DFT results

According to DD-RSH-CAM, AgZnAsS4 (I-4) has a calculated band gap Eg of 2.97 eV.
According to HSE, orthorhombic BaIBr (Pnma) has a calculated band gap Eg of 4.50 eV. Measurements on it find a band gap of 5.58 eV (measured exciton peak).
At the MVS level, ZrPt2S2Se4 (P3m1) shows a calculated band gap Eg of 0.42 eV.
At the HSE level, cubic TaAlPbSrO6 (F-43m) shows a calculated band gap Eg of 4.66 eV.
At the r2SCAN+SOC level, orthorhombic Au5Pt (Cmmm) (-2.4% biaxial strain in the (100) plane) shows a calculated band gap Eg of 0.00 eV.
According to HSE, triclinic KSeO4 (P-1) has a calculated band gap Eg of 5.73 eV.
According to PBE0, tetragonal Al2SiS (I-42d) (+2% uniaxial strain along [100], other dimensions held) has a calculated band gap Eg of 2.44 eV.
According to r²SCAN, V4CrFe3 (C2) has a calculated band gap Eg of 0.00 eV.